## PtAgCuIn (space group #47), at the lattice parameters of PtAgCuAl
WC results
density of states within about 0.2 eV of the Fermi level: 0.351 states/eV per atom
mean Fermi velocity: 7.692 10⁵ m/s

## Ni2GeSi (space group Pmc21)
RPBE results
density of states within about 0.2 eV of the Fermi level: 0.305 states/eV per atom

## HfCo2GeSi4 (space group Pm)
PBE results
density of states within about 0.2 eV of the Fermi level: 0.446 states/eV per atom

## TiMo3 (space group Cmmm), on the lattice of WMo3
LDA results
density of states within about 0.2 eV of the Fermi level: 0.864 states/eV per atom
mean Fermi velocity: 4.597 10⁵ m/s

## delta′-Ti2N, under biaxial strain of -1% in the (100) plane
PBEsol results
density of states within about 0.2 eV of the Fermi level: 0.426 states/eV per atom
energy relative to the unstrained cell: 3.308 meV/atom
mean in-plane stress, positive in tension: -4.098 GPa

## Zr2HfTaGe4 (space group #47), under biaxial strain of +0.5% in the (010) plane
PBE results
density of states within about 0.2 eV of the Fermi level: 0.466 states/eV per atom
energy relative to the unstrained cell: 0.813 meV/atom
mean in-plane stress, positive in tension: 1.529 GPa

## Pd3Au3Sn2 (space group #38)
PBEsol results
density of states within about 0.2 eV of the Fermi level: 0.457 states/eV per atom

## TiV2 (space group Fd-3m), +0.75% uniaxial strain along [111]
optB88-vdW results
density of states within about 0.2 eV of the Fermi level: 2.529 states/eV per atom

## Cu3Ni2 (space group #123)
PBE results
remark: doubtful
density of states within about 0.2 eV of the Fermi level: 0.925 states/eV per atom

## Nd2AlGaO6 (space group R-3), +3% biaxial strain in the (0001) plane, other dimensions held
revTPSS results
density of states within about 0.2 eV of the Fermi level: 1.448 states/eV per atom
spin polarisation near the Fermi level: 100 %
largest spin moment on one atom: 2.844 μB

## Nb2VN3 (space group P-3m1), at 1.5 GPa
LAK results
density of states within about 0.2 eV of the Fermi level: 0.584 states/eV per atom

## 3R-LiTiS2 (space group R-3m)
RPBE results
density of states within about 0.2 eV of the Fermi level: 0.552 states/eV per atom
mean Fermi velocity: 3.396 10⁵ m/s

## WSi2 (space group #225)
rSCAN results
density of states within about 0.2 eV of the Fermi level: 0.761 states/eV per atom

## orthorhombic IrSi, at a pressure of 2.5 GPa
r2SCAN results
density of states within about 0.2 eV of the Fermi level: 0.345 states/eV per atom

## BePbAs2 (space group R3m)
PW91 results
density of states within about 0.2 eV of the Fermi level: 0.124 states/eV per atom

## 1T-PtSe2 (space group P-3m1), -2% biaxial strain in the (0001) plane
PBE+D3(BJ) results
density of states within about 0.2 eV of the Fermi level: 0.247 states/eV per atom
mean Fermi velocity: 4.566 10⁵ m/s
energy relative to the unstrained cell: 9.808 meV/atom
mean in-plane stress, positive in tension: -3.902 GPa

## MgAuGa (space group P-62m), +2% biaxial strain in the (11-20) plane
r2SCAN results
density of states within about 0.2 eV of the Fermi level: 0.300 states/eV per atom
energy relative to the unstrained cell: 6.218 meV/atom
mean in-plane stress, positive in tension: 2.841 GPa

## MnCoNiGe (space group #216), at the lattice parameters of MnRhNiGe
PBEsol results
density of states within about 0.2 eV of the Fermi level: 0.932 states/eV per atom
mean Fermi velocity: 2.849 10⁵ m/s
spin polarisation near the Fermi level: -44.05 %
largest spin moment on one atom: 3.291 μB

## Ag3Sn (space group #221)
PBE results
density of states within about 0.2 eV of the Fermi level: 0.312 states/eV per atom
mean Fermi velocity: 11.37 10⁵ m/s
shear modulus (Hill average): 20.43 GPa
Young's modulus (Hill average): 56.44 GPa
elastic constant C11: 98.96 GPa
elastic constant C12: 69.21 GPa
experiment: Ag3Sn (Pmmn): Young's modulus 75 GPa (nanoindentation)

## Ni2SeS (space group P-6m2), +3% uniaxial strain along [1-100], other dimensions held
PBE results
density of states within about 0.2 eV of the Fermi level: 0.692 states/eV per atom
mean Fermi velocity: 3.454 10⁵ m/s
energy relative to the unstrained cell: 6.018 meV/atom
uniaxial stress, positive in tension: 4.173 GPa

## Co6HgSn (space group #166)
WC results
density of states within about 0.2 eV of the Fermi level: 1.405 states/eV per atom
spin polarisation near the Fermi level: -69.87 %
largest spin moment on one atom: 1.749 μB

## CsCl-type TiCu, CsCl-type input structure
PBEsol results
remark: doubtful
density of states within about 0.2 eV of the Fermi level: 1.938 states/eV per atom

## Pb5C4Ge (space group #160)
r²SCAN+rVV10 results
density of states within about 0.2 eV of the Fermi level: 0.174 states/eV per atom

## NbTaSi2 (space group #123)
SCAN results
density of states within about 0.2 eV of the Fermi level: 0.602 states/eV per atom
mean Fermi velocity: 6.096 10⁵ m/s